First-principles data

When ordered Cd0.8Zn0.2S (space group I-4m2) is calculated with Stillinger-Weber (force field), the volume is 24 Å³/atom. When ScZn3InO6 (scandium zinc indium oxide) (space group R3m) (pressure: 4 GPa) is calculated with PBEsol, the volume is 12 Å³/atom. We ran r²SCAN on TiZnSb (titanium zinc antimonide) (space group P4/nmm) and found that its volume is 19 Å³/atom. When intermetallic La2AgSn (space group Fm-3m) is calculated with r²SCAN, the volume is 30 Å³/atom. We ran PBEsol on intermetallic Pd5Ag3 (space group Cmmm) and found that its volume is 15 Å³/atom. When MgPb2SnS4 (magnesium lead tin sulfide) (space group P2/m) is calculated with HISS, the volume is 24 Å³/atom. When Sc2SnSe2S2 (space group Cm) is calculated with HISS, the volume is 25 Å³/atom. When ordered ZnSe0.8Te0.2 (space group C2/m) is calculated with PBEsol, the volume is 19 Å³/atom. When ordered Zr0.5Ti0.5SiO4 (space group Immm) is calculated with WC, the volume is 10 Å³/atom. When TaNi6Si4 (tantalum nickel silicide) (space group P-6m2) is calculated with LDA, the volume is 11 Å³/atom. We ran SevenNet-0 (machine-learned potential) on Y3PtGa3Si2 (yttrium platinum gallium silicide) (space group P-62m) and found that its volume is 20 Å³/atom. We ran rev-vdW-DF2 on Ba2Br5 (barium bromide) (space group Ibam) (under biaxial strain of -2.25% in the (001) plane) and found that its volume is 32 Å³/atom. We ran r²SCAN on intermetallic CrRh2 (space group P63/mmc) (under biaxial strain of +2% in the (11-20) plane) and found that its volume is 13 Å³/atom. When intermetallic BaCaZnBi2 (space group Cmc21) (under biaxial strain of +0.5% in the (001) plane) is calculated with r²SCAN, the volume is 34 Å³/atom. When ordered Mg0.8Zn0.2Se (space group R3m) (+3% axial strain in the [1-100] direction) is calculated with HSE06, the volume is 26 Å³/atom. When La2Fe2Al2C (lanthanum iron aluminum carbide) (space group C2/m) is calculated with HSE06, the volume is 19 Å³/atom. We ran PBEsol on AlB3N3As (space group Cm) and found that its volume is 10 Å³/atom. We ran r²SCAN on Al2BAs3 (space group Imm2) and found that its volume is 20 Å³/atom. When TlLaSTe (space group R3m) is calculated with vdW-DF3-opt2, the volume is 33 Å³/atom. We ran PET-MAD-S 1.6 (machine-learned potential) on Zn3Hg3Se2S4 (space group Cm) and found that its volume is 24 Å³/atom. When Sc2N (scandium nitride) (space group P63mc) (under biaxial strain of +2.4% in the (11-20) plane) is calculated with r2SCAN+D3(BJ)-ATM, the volume is 16 Å³/atom. We ran PBEsol on LaCu2AsP (space group I4mm) and found that its volume is 17 Å³/atom. We ran HSE06 on BaSbAs (space group Amm2) (pressure: 4.5 GPa) and found that its volume is 29 Å³/atom. When Sb4AlNAs4 (space group I-4) (+1% axial strain in the [110] direction) is calculated with LDA, the volume is 23 Å³/atom. We ran HISS on fluorite-type AuIn2 (+1.6% axial strain in the [111] direction) and found that its volume is 24 Å³/atom. Measurements on unstrained AuIn2 (Fm-3m) find a volume of 22.91 Å³/atom (diffraction). We ran PBEsol on FrMgI3 (francium magnesium iodide) (space group P63/mmc) and found that its volume is 40 Å³/atom. When ordered CdPbS0.5Te1.5 (space group P3m1) is calculated with HSE06, the volume is 38 Å³/atom. We ran r²SCAN on K3TeH (space group Pm-3m) and found that its volume is 30 Å³/atom. When 4H-SnS2 (space group P63mc) (-1.2% uniaxial strain along [11-20]) is calculated with rev-vdW-DF2, the volume is 23 Å³/atom. When intermetallic WMoSn (space group I4/mmm) is calculated with CHGNet 0.3.0 (machine-learned potential) (remark: doubtful: it relaxed to a cell whose proportions differ from the given one's by over 8%), the volume is 20 Å³/atom. We ran PBEsol on LaNi2SbAs (space group Cmcm) and found that its volume is 18 Å³/atom. When CsSnF2Br (space group Cm) is calculated with PBEsol, the volume is 30 Å³/atom.